Q: What does r2SCAN give for strontium lithium oxide (SrLi2O2) (No. 141)?
A: The volume is 14 Å³ per atom.

Q: What does HSE06 give for intermetallic LaAuZnGa2 (No. 119)?
A: The volume is 20 Å³ per atom.

Task: estimate the SevenNet-l3i5 (machine-learned potential) result for intermetallic MgMo2Pt3 (No. 123).
Answer: volume 16 Å³ per atom

Task: estimate the PET-OMat-S (machine-learned potential) result for molybdenum tin oxide (MoSnO4) (No. 198) (+3% biaxial strain in the (001) plane).
Answer: volume 19 Å³ per atom

Task: estimate the LDA result for Co2FePd5 (I4/mmm).
Answer: volume 13 Å³ per atom

Q: What does r2SCAN give for Cd1 S1 Se1 Zn1 (No. 8) (+0.5% biaxial strain in the (001) plane)?
A: The volume is 24 Å³ per atom.

Q: What does SevenNet-0 (machine-learned potential) give for In1 Lu1 O1 S1 (No. 67)?
A: The volume is 18 Å³ per atom.

Q: What does HSE06 give for barium magnesium platinum silicide (BaMg2PtSi) (No. 107)?
A: The volume is 23 Å³ per atom.

Task: estimate the PET-MAD-S 1.6 (machine-learned potential) result for In5 P2 Sb3 (No. 160).
Answer: volume 31 Å³ per atom

Q: What does HSE06 give for TaNb2Au6 (R-3m)?
A: The volume is 17 Å³ per atom.

Task: estimate the r2SCAN+rVV10 result for chromium tin oxide (CrSnO2) (No. 194) (+0.75% biaxial strain in the (11-20) plane).
Answer: volume 13 Å³ per atom

Q: What does PBEsol give for MgZr3P (Pm-3m)?
A: The volume is 23 Å³ per atom.

Task: estimate the LDA result for Ge1 S2 Se2 Sn1 (No. 8).
Answer: volume 22 Å³ per atom

Q: What does r2SCAN give for vanadium boride (VB3) (No. 166)?
A: The volume is 8 Å³ per atom.

Q: What does r2SCAN give for magnesium phosphide (MgP4) (No. 14)?
A: The volume is 20 Å³ per atom.
Experiment gives it a volume of 19.46 Å³/atom (diffraction).

Task: estimate the HSE06 result for Mg4PdAl (I422).
Answer: volume 20 Å³ per atom

Task: estimate the r2SCAN+rVV10 result for S5 Se1 W2 Zr1 (No. 8) (at 6 GPa).
Answer: volume 18 Å³ per atom

Task: estimate the r2SCAN+rVV10 result for ScSnSbTe4 (R3m).
Answer: volume 31 Å³ per atom

Task: estimate the HSE06+D3(BJ) result for F2 Nb1 S2 (No. 2) (at 1 GPa).
Answer: volume 16 Å³ per atom

Q: What does MACE-MPA-0 (machine-learned potential) give for intermetallic CaMg2Pt2 (No. 139)?
A: The volume is 21 Å³ per atom.

Q: What does OFR2 give for titanium tungsten carbide (TiW2C2) (No. 71)?
A: The volume is 12 Å³ per atom.

Task: estimate the GAM result for Ge1 Si1 (No. 146) (at 7.5 GPa).
Answer: volume 18 Å³ per atom

Q: What does SCAN+rVV10 give for MgCd3Te4 (P-43m)?
A: The volume is 34 Å³ per atom.

Q: What does vdW-DF-cx give for Al4 As1 P3 (No. 160)?
A: The volume is 21 Å³ per atom.